{"compound": "kagome FeGe", "method": "r²SCAN+D3", "lattice constant a [Å]": 4.956, "lattice constant c [Å]": 4.067, "measured": "a = 4.997 Å (hexagonal)"}
{"compound": "scheelite GeO₄Zr", "method": "HSEsol", "lattice constant a [Å]": 4.832, "lattice constant c [Å]": 10.458, "measured": "a = 4.87, c = 10.57 Å (scheelite type)"}
{"compound": "Ta", "space_group": "Im-3m", "method": "HSE06+D3", "net magnetic moment [μB per atom]": 0.0}
{"compound": "B2 GaRu", "method": "r²SCAN+D3", "formation energy [eV per atom]": -0.4, "measured": "formation enthalpy -70.8 kJ/mol (powder, high-temperature direct synthesis calorimetry)"}
{"compound": "RbTiO(PO4)", "space_group": "Pna21", "method": "B3LYP", "formation energy [eV per atom]": -2.8}
{"compound": "scheelite-type BaMoO₄", "space_group": "I4₁/a", "method": "LAK", "formation energy [eV per atom]": -2.9, "measured": "formation enthalpy -1545.6 kJ/mol (precipitated)"}
{"compound": "scheelite-type BaO₄W", "space_group": "I4₁/a", "system": "geometry: r2SCAN", "method": "G0W0 from r²SCAN, plus r²SCAN's shift by spin-orbit coupling", "theoretical least direct gap [eV]": 7.38}
{"compound": "triclinic O₁₁Pb₂Se₂V₂", "space_group": "P1̄", "method": "PBE+U", "volume [Å³ per atom]": 15, "measured": "volume 14.04 Å³/atom (293 K, diffraction)"}